MACE-MPA-0 (machine-learned potential) run on BaCaTi2O6 in No. 25, uniaxial [010] strain of +4.5% finished: cell volume per atom = 12.9 Å³/atom
SevenNet-l3i5 (machine-learned potential) run on LiGaO2 (lithium gallate) in No. 65 finished: cell volume per atom = 11.6 Å³/atom; vs experimental value: LiGaO2 (Pna21): volume = 10.75 Å³/atom (diffraction)
PBE+D3(BJ) run on V2SSe3 in No. 164 finished: cell volume per atom = 18.5 Å³/atom
SevenNet-l3i5 (machine-learned potential) run on GaSb (gallium antimonide), biaxial ε_∥ = -1%, (001) plane finished: cell volume per atom = 29.0 Å³/atom
PBE run on TiSiN in I41md, +0.8% biaxial strain in the (001) plane finished: cell volume per atom = 11.5 Å³/atom
PBEsol run on Ag2CuSn in No. 31 finished: cell volume per atom = 16.8 Å³/atom
MEAM (force field) run on MnCo2Ni in No. 25 finished: cell volume per atom = 11.3 Å³/atom
PBE run on HfWNb2Si4 in Pm finished: cell volume per atom = 15.7 Å³/atom
LDA run on Bi2SbSe3 in No. 156 finished: cell volume per atom = 27.6 Å³/atom
PET-OMat-S (machine-learned potential) run on Zr2Ni2In in No. 127 finished: cell volume per atom = 17.3 Å³/atom
PBEsol run on CaSrNF in No. 160 finished: cell volume per atom = 16.8 Å³/atom
PET-OMat-S+D3(BJ) (machine-learned potential) run on γ-GaSe in R3m, +1.5% biaxial strain in the (0001) plane finished: cell volume per atom = 25.0 Å³/atom; vs experimental value: unstrained GaSe (P63/mmc): volume = 24.24 Å³/atom (diffraction)
CHGNet 0.3.0 (machine-learned potential) run on cubic lead hafnate in No. 221 finished: cell volume per atom = 14.3 Å³/atom; vs experimental value: PbHfO3 (Pbam): volume = 14.12 Å³/atom (diffraction)
PET-OMat-S (machine-learned potential) run on ThAl in Cmcm finished: cell volume per atom = 26.8 Å³/atom
MACE-MPA-0 (machine-learned potential) run on In3GaTe4 in No. 97 finished: cell volume per atom = 32.5 Å³/atom
r²SCAN run on Cs3RbLi2In2Cl12 in No. 160 finished: cell volume per atom = 27.8 Å³/atom